Simulation summary

cubic ErPt2 intermetallic (Fd-3m, #227) / r2SCAN / volume 18.3 Å³ per atom; vs measured: volume 18.11 Å³/atom (diffraction)